DFT results

TiN (titanium nitride), ε_biax = -2% in the (001) plane by MEAM (force field) → mean atomic volume 9.2 Å^3/atom; vs experiment: unstrained TiN (Fm-3m): volume = 9.49 Å³/atom (diffraction)
AlB3N4 (R3m), at 4.5 GPa by PBE+D3 → mean atomic volume 6.9 Å^3/atom
Ga2AsBr (No. 160), ε_biax = +0.5% in the (0001) plane by LDA → mean atomic volume 26.2 Å^3/atom
Ir6GeAs (R-3m) by PET-OMat-S (machine-learned potential) → mean atomic volume 15.3 Å^3/atom
gallium aluminum arsenide GaAlAs2 (No. 156) by LAK → mean atomic volume 23.7 Å^3/atom
beta-potassium carbonate (No. 15) by PBEsol → mean atomic volume 15.5 Å^3/atom; vs experiment: K2CO3 (P21/c): volume = 15.71 Å³/atom (diffraction)
Ge2Sb2Te5 (GST) (No. 8), ε_biax = +2.4% in the (100) plane by PET-OMAD-S (machine-learned potential) → mean atomic volume 31.0 Å^3/atom
Zn3SSeTe (Imm2) by PET-OMAD-S (machine-learned potential) → mean atomic volume 23.0 Å^3/atom
indium germanide InGe (No. 119) by PBEsol+SOC → mean atomic volume 22.1 Å^3/atom
CO2 (carbon dioxide) (No. 70) by PBE+D3 → mean atomic volume 8.3 Å^3/atom; vs experiment: CO2 (Pa-3): volume = 14.82 Å³/atom (150 K, diffraction)
CuGaO2 (copper gallium oxide) (No. 36) by rev-vdW-DF2 → mean atomic volume 11.7 Å^3/atom; vs experiment: CuGaO2 (R-3m): volume = 11.32 Å³/atom (diffraction)
TiO2 (P42/nmc) by PBE → mean atomic volume 10.2 Å^3/atom; vs experiment: TiO2 (P42/mnm): volume = 10.38 Å³/atom (diffraction)
MnP-type FeP (Pnma) by PBEsol → mean atomic volume 11.0 Å^3/atom; vs experiment: volume = 11.80 Å³/atom (diffraction)
WReTe4 (P-6m2), at 0.5 GPa by rVV10 → mean atomic volume 26.5 Å^3/atom
LaAl4 intermetallic (No. 139) by PBE → mean atomic volume 21.4 Å^3/atom
B2 AlIr by PBE → mean atomic volume 13.7 Å^3/atom
B2 MgLi, 6 GPa by r2SCAN → mean atomic volume 17.1 Å^3/atom
copper lead oxide Cu2PbO2 (No. 15) by PBE → mean atomic volume 15.7 Å^3/atom; vs experiment: volume = 15.08 Å³/atom (diffraction)
SnGe3Se4 (No. 65) by PBEsol → mean atomic volume 23.5 Å^3/atom
cadmium lanthanum scandium oxide CdLaScO4 (No. 107) by SevenNet-l3i5+D3(BJ) (machine-learned potential) → mean atomic volume 14.7 Å^3/atom
3C-SiC (F-43m), -1% biaxial strain in the (001) plane by PBE → mean atomic volume 10.4 Å^3/atom; vs experiment: unstrained SiC (F-43m): volume = 10.35 Å³/atom (diffraction)
Na3PS4 (sodium thiophosphate) (No. 114) by PBEsol → mean atomic volume 20.9 Å^3/atom; vs experiment: volume = 21.44 Å³/atom (300 K, diffraction)
TiO (titanium monoxide) (No. 221) by SevenNet-l3i5 (machine-learned potential) → mean atomic volume 11.4 Å^3/atom; vs experiment: TiO (Fm-3m): volume = 9.89 Å³/atom (diffraction)
SnSi6Ge7 (No. 160) by GFN1-xTB (tight binding) → mean atomic volume 23.8 Å^3/atom